First-principles data

Ca5Bi2O2 [P4/mmm], +3.6% biaxial strain in the (001) plane, other dimensions held
functional: RS-DDH
theoretical bandgap: 1.44 eV

Cu3PSe4 [Pmn21], +3% uniaxial strain along [100], other dimensions held
functional: GW (G0W0@r2SCAN)
remark: doubtful: the result may owe much to the strain of another method's geometry
theoretical bandgap: 0.52 eV
expt.: unstrained Cu3PSe4 (Pmn21): band gap = 1.35 eV (optical band gap)

Ir2SrP2 [I4/mmm, no. 139]
functional: hybrid DFT (HSE06)
theoretical bandgap: 0.00 eV

B2 CaO, at 6 GPa
functional: DFT-PBEsol
theoretical bandgap: 2.65 eV
expt.: CaO (Fm-3m) at ambient pressure: band gap = 7.0 eV

chalcopyrite ZnSiP2 [I-42d, no. 122]
functional: revPBE0
theoretical bandgap: 2.72 eV
expt.: band gap = 2.13 eV (77 K, pseudodirect, possibly indirect or defect-related; E perpendicular to c, absorption)

HfZr2Pt4Ge2Si2 [Immm]
functional: hybrid DFT (HSE06)
theoretical bandgap: 0.00 eV

Pd3Ba2O5 [Cmmm, no. 65], at 5 GPa
functional: PBEsol+DMFT
theoretical bandgap: 0.31 eV

KCsI2O6 [Pm, no. 6], under biaxial strain of +0.75% in the (001) plane
functional: DFT (r2SCAN)
theoretical bandgap: 3.23 eV

BaAs2F8 [C2/m, no. 12]
functional: HSE06+D3
theoretical bandgap: 6.19 eV

AlCo3Mo2 [P63/mmc, no. 194]
functional: DFT (r2SCAN)
theoretical bandgap: 0.00 eV

Co6W7 [R-3m, no. 166], under biaxial strain of +2.4% in the (10-10) plane, other dimensions fixed
functional: hybrid DFT (HSE06)
theoretical bandgap: 0.00 eV

MoHfTi2C4 [C2/m, no. 12], using the Ti2VMoC4 cell parameters
functional: hybrid DFT (HSE06)
theoretical bandgap: 0.00 eV

Zn3MgS2TeSe [Pm, no. 6]
functional: HSEsol
theoretical bandgap: 2.00 eV

ZnCd4Se3STe [C2, no. 5], Imm2 ordered phase, 20% dissimilar pairs
functional: hybrid DFT (HSE06)
theoretical bandgap: 1.37 eV

double perovskite NbYBa2O6, under biaxial strain of +2.4% in the (001) plane, other dimensions fixed
functional: HSE06@PBE
theoretical bandgap: 4.72 eV
expt.: unstrained NbYBa2O6 (Fm-3m): band gap = 3.8 eV (powder, diffuse reflectance)

Ge4STe3 [R3m, no. 160], under biaxial strain of -0.5% in the (0001) plane
functional: DFT-PBEsol
remark: doubtful: the gap is so narrow that the bands may be crossed or inverted
theoretical bandgap: 0.06 eV

C2H18CdN2O12S2 [P-1, no. 2], at 1.5 GPa
functional: DFT (LDA)
theoretical bandgap: 4.65 eV

Mo2Pt2Se5Te3 [P3m1]
functional: hybrid DFT (HSE06)
theoretical bandgap: 0.00 eV

VCs3O4 [Imm2, no. 44], using the Cs3TaO4 cell parameters
functional: DD-r2SCANH
theoretical bandgap: 6.31 eV

ScSr2O3F [P4/nmm, no. 129]
functional: WC
theoretical bandgap: 3.71 eV
expt.: ScSr2O3F (K2MgF4-type layered perovskite, I4/mmm): band gap = 5.38 eV (powder, diffuse reflectance spectroscopy)

SrBr2 [R-3m, no. 166]
functional: r2SCAN0
theoretical bandgap: 6.50 eV

ScIn2BN4 [R3m, no. 160], using the In2AlBN4 cell parameters
functional: DFT (r2SCAN)
theoretical bandgap: 1.39 eV

InLuSr2Te4 [P2/m, no. 10]
functional: hybrid DFT (HSE06)
theoretical bandgap: 0.39 eV

AlCuTe2 [P42/m, no. 84]
functional: PBE0-1/3
theoretical bandgap: 3.75 eV
expt.: AlCuTe2 (I-42d): band gap = 2.06 eV